Formula  Space group  Case  measured  Method  Remark  net magnetization [Bohr magnetons per atom]
Co3Cu4Pt  P3m1  +2.4% biaxial strain in the (0001) plane  -  PBEsol  -  0.61
tetragonal manganese(II) chloride (MnCl2)  P42/nmc  -  -  LDA  not the ground state  1.67
tetragonal InCuFeCr  P4mm  pressure: 4 GPa  -  PBEsol  not the ground state  1.19
monoclinic FeAgPO4  P21/c  -  -  PBE+U  -  0.00
monoclinic CdFe4Mn3O12  C2/m  -  -  PBE+U  -  0.19
orthorhombic Ni2FeMn  Pmmm  biaxial ε_∥ = -2%, (100) plane  -  RPBE  -  1.85
hexagonal cobalt aluminide (CoAl)  P63/mmc  ↑↓↑↓ spin stacking of (11-20) planes  -  PBE  -  0.00
rhombohedral V2Nb2CaO11  R-3m  -  -  PBE+U  -  0.00
orthorhombic Cr3LiO8  Pnnm  +2% strain along the [001] axis, no transverse cell relaxation  -  r2SCAN0  not the ground state  0.25
PbFe2GeI2  -  isolated sheet  -  PBEsol  -  0.92
L12 Ni3Fe  Pm-3m  -  saturation moment per atom = 1.183 μB (magnetic induction)  PBEsol  -  1.18
MgMn2SbBi  P3m1  -  -  RPBE  -  0.04